| Crystal | Symmetry | System | Functional | Remark | Result | measured |
|---|---|---|---|---|---|---|
| tetragonal Sb3Ga2N5 | #119 | - | DFT-r2SCAN | - | near-Fermi-level density of states (DOS, window half-width ≈ 0.2 eV) 0.188 states/eV per atom | - |
| cubic Rh-Ru compound RhRu7 | #225 | - | RPA@PBEsol | doubtful: it includes the strain energy of another functional's geometry | enthalpy of formation 0.1 eV per atom | - |
| MgIr2Si2 | Pmmn | - | DFT-HSE06 | doubtful: it includes the strain energy of another functional's geometry | enthalpy of formation -0.7 eV per atom | - |
| Y3AlO6 | R3 | - | MACE-MPA-0 (machine-learned potential) | - | lowest ω_opt(Γ) (< 0 if imaginary) 149.9 cm^-1 | - |
| rhombohedral LiOsBr6 (lithium osmium bromide) | #166 | pressure: 1 GPa | AM05 | - | theoretical bandgap 0.0 eV | - |
| tetragonal KInSe2 (potassium indium selenide) | #122 | - | M06-SX | - | theoretical bandgap 2.4 eV | KInSe2 (C2/c): optical gap = 2.71 eV (at an unstated temperature, from a Tauc plot of absorption, on a film) |
| monoclinic PbZrP2O8 | #12 | - | DFT-PBEsol | - | CBM effective mass 1.82 m₀ | - |
| tetragonal AuAlTiSe4 (gold aluminum titanium selenide) | #82 | - | SCAN | doubtful | reciprocal of the direction-averaged inverse hole effective mass 0.758 m₀ | - |
| monoclinic Ge3Sn3Si2 | #8 | (001) biaxial strain, ε = +1% | DFT-HSE06 | - | theoretical minimum direct band gap 0.759 eV; total energy per atom referenced to zero strain 1.761 meV/atom; mean in-plane stress σ∥ (positive = tensile) 1.139 GPa | - |
| cubic MnTe2 (manganese telluride) | #227 | - | DFT-r2SCAN | doubtful: differences from other cells or methods may come from unequal k-meshes, smearings or other settings | spin polarisation near the Fermi level 60.24 % | - |
| monoclinic PbPdSe2O6 | #15 | - | DFT-HSE06 | - | average volume per atom 16 Å³/atom | - |
| orthorhombic HfTi2Fe3Co3Ga3 | #44 | - | BEEF-vdW | doubtful: it includes the strain energy of another functional's geometry | enthalpy of formation -0.4 eV per atom | - |
| triclinic C20H20S2 | #2 | pressure: 2 GPa | HSE06+D3(BJ) | - | lowest ω_opt(Γ) (< 0 if imaginary) 48.90 cm^-1 | - |
| monoclinic RhSnTe (rhodium tin telluride) | #14 | - | DFT-r2SCAN | doubtful: the gap is so narrow that the bands may be inverted | reciprocal of the direction-averaged inverse hole effective mass 0.251 m₀ | - |
| monoclinic Rb2CdGeSe4 | #5 | - | GW (G0W0 from r2SCAN) | - | theoretical bandgap 2.2 eV | - |
| monoclinic Ba2SrTi3O9 (barium strontium titanium oxide) | #8 | - | DFT-PBEsol | - | theoretical minimum direct band gap 2.324 eV | - |
| Ge2SeTe | - | sheet | DFT (LDA) | - | reciprocal of the direction-averaged inverse hole effective mass 0.112 m₀ | - |
| monoclinic BaZrPbO5 (barium zirconium lead oxide) | #15 | - | DFT-HSE06 | - | E_onset (α = 10 μm⁻¹) 3.551 eV; optical reflectance for 589 nm light 13.21 %; RI at 589 nm 2.142; extinction coefficient k at 589 nm 0.000; RI at 193 nm 2.408; extinction coefficient k at 193 nm 0.350 | - |
| rhombohedral La2SnBr2 (lanthanum tin bromide) | #166 | in the unit cell of La2SnI2 | CAM-B3LYP | - | theoretical minimum direct band gap 3.974 eV | - |
| tetragonal V-Cr-Ir compound V2CrIr9 | #123 | - | DFT-r2SCAN | - | bulk modulus B 333 GPa | - |
| cubic Hf-Mn-Co-Sn compound HfMnCoSn | #216 | - | DFT-PBEsol | - | bulk modulus B 189 GPa | - |
| monoclinic Ba2BiTaO6 | - | (010) biaxial strain, ε = -1.5% | DFT-PBEsol | - | theoretical minimum direct band gap 2.454 eV | Ba2BiTaO6 (R-3): band gap = 3.2 eV (film, 40 nm, optical absorption) |
| rhombohedral As2Te3 | #167 | - | TASK | - | near-Fermi-level density of states (DOS, window half-width ≈ 0.2 eV) 0.070 states/eV per atom | - |
| NiSeTe | P213 | - | PET-OMat-S (machine-learned potential) | - | bulk modulus B 78 GPa | - |